La2CuSbS5 (Ima2): calculated and measured properties

Band gap: calculated: HSE06 2.39 eV; r2SCAN+rVV10 1.34 eV; HISS 2.96 eV; r2SCAN 1.76 eV; rev-vdW-DF2 1.53 eV; LDA 1.52 eV; GW (G0W0 from PBE) 2.42 eV; PBE 1.44 eV; r2SCAN+D4 1.74 eV; PBEsol 1.35 eV | expt.: 2.06 eV